Simulation summary

We ran DFT-PBE on OsPbPAs [P3m1] and found that its cell volume per atom is 25.2 Å³ per atom.
We ran PET-OMat-S (machine-learned potential) on NiAs-type nickel(II) selenide (+1% biaxial strain in the (0001) plane) and found that its cell volume per atom is 15.5 Å³ per atom. In the lab, unstrained NiSe (P63/mmc) shows a volume of 15.51 Å³/atom (diffraction).